Ga3Al5N8 (P3m1, no. 156) by PET-MAD-S 1.6 (machine-learned potential) -> lattice thermal conductivity at 300 K, averaged over x, y and z 126.6 W/(m·K), lattice thermal conductivity perpendicular to the c axis at 300 K 156.5 W/(m·K), c-axis phonon thermal conductivity κ_ph at T = 300 K 66.82 W/(m·K), average lattice thermal conductivity of the isotopically pure crystal at 300 K 132.9 W/(m·K)
Co4ZrTaSi4 (Cmmm, no. 65), (001)-plane biaxial strain: +1.6% by DFT (r2SCAN) (remark: without LO-TO splitting) -> top zone-centre optical mode 518 cm^-1
NiSi (I41/amd) by hybrid DFT (HSE06) -> V/N 11 A^3/atom; vs measured: NiSi (Pnma): volume 12.10 Å³/atom (diffraction)
Pb2Sn2Se2TeS (Cm, no. 8), uniaxial strain ε = +0.8% along [010] by DFT-LDA -> theoretical VBM–CBM gap 0.1 eV
delafossite AgInO2, uniaxial strain ε = +1.2% along [1-100] by PET-OMat-S (machine-learned potential) -> lowest zone-center optical phonon frequency (negative if imaginary) 78.63 cm^-1
MoN (P63/mmc, no. 194), uniaxial strain ε = +0.5% along [0001] by DFT (PBEsol) -> theoretical VBM–CBM gap 0.0 eV; vs measured: unstrained MoN (hexagonal, ordered, P63mc): band gap 0 eV (a metal, no gap)
MnP-type WP (Pnma, no. 62), (001)-plane biaxial strain: +4.5% by DFT (PBEsol) -> electronic DOS in a window of about ±0.2 eV centered on the Fermi energy 0.489 states/eV per atom, strain-induced change in total energy 52.84 meV/atom, average in-plane normal stress (+ tensile, − compressive) 11.86 GPa
CuAlBr4 (I-4, no. 82), at the lattice parameters of CuAlCl4 by hybrid DFT (HSE06) -> theoretical VBM–CBM gap 4.2 eV; vs measured: unstrained CuAlBr4 (P-42c): optical gap 4.39 eV (powder, diffuse reflectance onset)